{"formula": "monoclinic As1 P1 S3", "sg": "#12", "case": "on the lattice of AsPSe3", "xc": "optB88-vdW", "lowest zone-center optical phonon frequency (negative if imaginary) [1/cm]": -167.7}
{"formula": "rock-salt TiN", "xc": "GGA-PBEsol", "volume per atom [A^3/atom]": 9.3, "lab value": "volume 9.49 Å³/atom (diffraction)"}
{"formula": "rhombohedral Cd1 Pb1 Se1 Te1", "sg": "#160", "case": "+1.5% uniaxial strain along [11-20]", "xc": "DFT-LDA", "ΔE vs. the undeformed cell [meV/atom]": 1.135, "σ (uniaxial, tension positive) [GPa]": 0.900}
{"formula": "tetragonal RuRhAg2 intermetallic", "sg": "#123", "xc": "r2SCAN meta-GGA", "average DOS within approximately ±0.2 eV of the Fermi level [states/eV per atom]": 1.509, "mean Fermi velocity ⟨vF⟩ [10⁵ m/s]": 2.759}
{"formula": "L12 NiPt3", "sg": "#221", "xc": "SevenNet-0 (machine-learned potential)", "lowest zone-center optical phonon frequency (negative if imaginary) [1/cm]": 81.78}
{"formula": "monoclinic Ge2 O8 Ti1 Zr1", "sg": "#3", "case": "+1.5% biaxial strain in the (001) plane", "xc": "rigid-ion Morse (force field)", "volume per atom [A^3/atom]": 11.6}
{"formula": "cubic perovskite PbSnO3", "sg": "Pm-3m", "xc": "BLYP", "calculated bandgap energy [eV]": 1.12, "lab value": "PbSnO3 (Fd-3m): band gap 2.8 eV (powder, UV-vis diffuse reflectance)"}
{"formula": "trigonal C2 Ge2 Si3 Ta1", "sg": "#156", "xc": "DFT-LDA", "average DOS within approximately ±0.4 eV of the Fermi level [states/eV per atom]": 0.382}
{"formula": "tetragonal IrRhAl2 intermetallic", "sg": "#123", "case": "+1% biaxial strain in the (001) plane", "xc": "GGA-PBEsol", "volume per atom [A^3/atom]": 13.4}
{"formula": "orthorhombic I1 P1 Sn2", "sg": "#26", "case": "-0.75% biaxial strain in the (100) plane", "xc": "DFT-LDA", "remark": "doubtful: it includes the strain energy of another functional's geometry", "ΔE vs. the undeformed cell [meV/atom]": -1.672}
{"formula": "rhombohedral Al2 C1 S1", "sg": "#160", "xc": "GGA-PBE", "static dielectric constant ε0": 11.2}
{"formula": "trigonal C6 Hf1 Si5", "sg": "#156", "xc": "GGA-PBEsol", "calculated Eg^dir [eV]": 1.256}
{"formula": "trigonal Mo2 Se3 Te1", "sg": "#156", "case": "P3m1 order with 24% unlike pairs", "xc": "SevenNet-0+D3(BJ) (machine-learned potential)", "energy relative to the P3m1 ordering with 6% unlike pairs [meV/atom]": -0.001}
{"formula": "YAgGe", "sg": "P-62m", "xc": "r2SCAN meta-GGA", "length of lattice vector a [Å]": 7.139, "lattice parameter c [Å]": 4.209, "density ρ [g/cc]": 7.226, "average nearest-neighbor distance [Å]": 2.807, "shortest Ge–X distance (X in the first shell) [Å]": 2.724, "longest Ge–neighbour distance in the first coordination sphere [Å]": 3.007}
{"formula": "Ba4Fe6ReO16", "sg": "C2", "xc": "r2SCAN meta-GGA", "net spin moment [μ_B/atom]": 0.04}
{"formula": "tetragonal As2 Mg3 O2 Pb2", "sg": "#139", "xc": "GGA-PBE", "remark": "doubtful: it includes the strain energy of another functional's geometry", "ΔEf [eV per atom]": -0.93}
{"formula": "tetragonal perovskite BaTiO3", "case": "+1% uniaxial strain along [001]", "xc": "GGA-PBE", "remark": "doubtful", "harmonic average of the effective mass of holes over crystal directions [m0]": 1.294}
{"formula": "tetragonal magnesium zinc oxide (MgZnO2)", "sg": "#115", "case": "-2.4% biaxial strain in the (110) plane, other dimensions held", "xc": "GGA-PBE", "electron effective mass [m0]": 0.28}
{"formula": "orthorhombic Al2 As2 In1 P1", "sg": "#44", "xc": "PET-OMAD-S (machine-learned potential)", "ΔEf [eV per atom]": -0.38}
{"formula": "rhombohedral scandium aluminum nitride (ScAlN2)", "sg": "#166", "xc": "GGA-PBEsol", "total-energy difference E − E(ordered Cm) [meV/atom]": -28.00}
{"formula": "orthorhombic ThCoSn4 intermetallic", "sg": "#63", "xc": "PET-OMat-S (machine-learned potential)", "remark": "doubtful: it relaxed to a cell whose proportions differ from the given one's by over 8%", "bulk modulus B [GPa]": 80}
{"formula": "trigonal Ca1 Se1 Te1 Zn1", "sg": "#156", "xc": "GGA-PBEsol", "density ρ [g/cc]": 4.107, "average nearest-neighbor distance [Å]": 2.585, "length of lattice vector a [Å]": 4.471, "lattice parameter c [Å]": 7.288, "mean distance d_avg of the 4 nearest atoms from the Ca site [Å]": 2.834}
{"formula": "rhombohedral In5 P4 Sb1", "sg": "#160", "case": "+2% biaxial strain in the (11-20) plane, other dimensions held", "xc": "GGA-PBEsol", "average nearest-neighbor distance [Å]": 2.603, "shortest Sb–X distance (X in the first shell) [Å]": 2.752, "longest Sb–neighbour distance in the first coordination sphere [Å]": 2.871}
{"formula": "SrBaHfTiO6", "sg": "P4/mmm", "xc": "HSE03", "calculated bandgap energy [eV]": 2.91}